Calculations on CoNi3Cu2Sn6 (space group #164) with MACE-MPA-0 (machine-learned potential) (remark: without LO-TO splitting) yield a highest zone-center phonon of 223 cm⁻¹.
With LDA, we obtain for AsSbSeTe2 (space group #12) a volume of 27.7 Å³ per atom.
With PBEsol, we obtain for a sheet of FeBr2 (+1% biaxial strain in its plane) a calculated band gap of 0.00 eV.
With PET-MAD-S 1.6 (machine-learned potential), we obtain for AgI (silver iodide) (space group #63) a volume of 28.5 Å³ per atom. As measured, AgI (P6mm) has a volume of 34.45 Å³/atom (diffraction).